DFT results

Calculations on rhombohedral InTi$_2$C (R3m, No. 160) with rev-vdW-DF2 yield an E$_{form}$ of -0.71 eV atom⁻¹.
Calculations on 2H-tin disulfide (P-3m1, No. 164) (-3% strain along [1-100], no Poisson relaxation) with r²SCAN+D3(BJ) yield a strain energy E$_s$ of 9.550 meV/atom and an axial stress under uniaxial loading (tensile positive) of -4.471 GPa.
With PBEsol, we obtain for tetragonal NaHg$_2$GaS$_4$ (I-42m, No. 121) a calculated VBM–CBM gap of 0.75 eV.
With PBEsol, we obtain for Al4NP3 (P3m1) a hole effective mass (harmonic mean over directions) of 0.420 m_0, a VRH shear modulus G of 43.36 GPa, a Hill-averaged Young's modulus of 113.3 GPa, an elastic stiffness c11 of 150.6 GPa and an elastic stiffness c12 of 70.84 GPa.
With evGW0@r²SCAN, we obtain for kawazulite (Bi$_2$Te$_2$Se) (sheared by +3.6% between the [11-20] and [1-100] axes) a calculated minimum direct band gap of 0.621 eV. In the lab, unstrained Bi2Te2Se (kawazulite, rhombohedral tetradymite-type, R-3m) shows a band gap of 0.3 eV (single crystal, 295 K, infrared reflectance with Kramers-Kronig analysis).
Calculations on rhombohedral CaZn$_3$SeTe$_3$ (R3m, No. 160) with PBEsol yield a CBM effective mass of 0.11 m_0.
Calculations on Ba2Ca2SiGeSe8 (Pm) with HSE06 yield a min. optical phonon freq. at Γ (imag. as negative) of -51.86 1/cm.
With PET-OMat-S (machine-learned potential), we obtain for LiAl2 (Fm-3m) a min. optical phonon freq. at Γ (imag. as negative) of 176.2 1/cm.
With HSEsol, we obtain for SrCd2Ag3 (P6/mmm) an electronic DOS in a window of about ±0.2 eV centered on the Fermi energy of 0.287 states/eV per atom.
With r²SCAN, we obtain for tetragonal AgIn$_2$PSe$_2$ (I-4m2, No. 119) (biaxially strained by +1% in the (001) plane) a strain energy E$_s$ of 0.983 meV/atom and an average in-plane stress (σ$_{xx}$ + σ$_{yy}$)/2 (tensile > 0) of 0.572 GPa.
Calculations on tetragonal WCu (P4/mmm, No. 123) (at the lattice parameters of WIr) with SG4 yield a basal-plane ρλ of 7.136 10⁻¹⁶ Ω m² and a c-axis resistivity–mean free path product of 10.74 10⁻¹⁶ Ω m².
Calculations on tetragonal YbLuCo$_4$ (I-4m2, No. 119) with optB88-vdW (remark: 4f moments left out) yield a net magnetic moment μ of 0.45 Bohr magnetons per atom.